First-principles data

Q: What does GAM give for neutral antisite Pu on the Pt sublattice (PuPt) in C15 PuPt2 (24-atom cell, Pt-rich) (remark: doubtful: it includes the strain energy of another functional's geometry)?
A: The formation energy is 3.83 eV.

In the lab, SnSe0.25S0.75 (alloy, orthorhombic, Pnma) shows a smallest direct gap of 1.2 eV (film, UV-Vis transmission).
Q: What does HSE06 hybrid DFT give for ordered SnSe0.25S0.75 (No. 1)?
A: The calculated band gap is 1.28 eV.

Q: What does DFT (PBEsol) give for the Rh-Au-Zn compound RhAu2Zn5 (No. 69)?
A: The volume is 14.4 Å³/atom.

Task: estimate the HSE06 hybrid DFT result for the (11-20) surface of Cd2STe (R3m) (4.4 Å film).
Answer: calculated smallest direct gap 2.931 eV

Q: What does HSE06 hybrid DFT give for a neutral Na-on-Sn antisite in Na10SrSn12 (I-43m) (46-atom cell, from the pure elements) (remark: doubtful: it includes the strain energy of another functional's geometry)?
A: The formation energy is 1.05 eV.

Q: What does DFT (PBEsol) give for RbMn2Cr3S8 (Cm)?
A: The formation energy is -0.77 eV/atom.

Experimentally, LaSi (Pnma) has a formation enthalpy of -130 kJ/mol (298 K).
Task: estimate the DFT (PBEsol) result for LaSi (Cmcm).
Answer: formation energy -0.79 eV/atom

Task: estimate the BEEF-vdW result for Ge substituting for Ga in PdNiGa (P4/nmm) (1 in 8).
Answer: substitution energy -0.09 eV